Task: estimate the r²SCAN result for ZrTi2N4 [C2/c].
Answer: volume 11.6 Å³/atom

Task: estimate the r²SCAN result for WCu3 [P-1].
Answer: volume 12.7 Å³/atom

Task: estimate the r2SCAN+rVV10 result for ZrSe4 [P4/nbm].
Answer: volume 23.9 Å³/atom

Task: estimate the r2SCAN+U result for Al2V3SiO8 [Amm2].
Answer: volume 9.8 Å³/atom

Task: estimate the r²SCAN result for Cs6K2AuTl11 [R-3c].
Answer: volume 43.9 Å³/atom

Q: What does PBEsol give for FeAl2B2 [P4/mbm]?
A: The volume is 9.4 Å³/atom.

Task: estimate the r²SCAN result for Cu3GaO3 [P1].
Answer: volume 11.0 Å³/atom

Task: estimate the r²SCAN result for spinel CuTi2S4.
Answer: volume 17.8 Å³/atom
As measured, it has a volume of 17.89 Å³/atom (293 K, diffraction).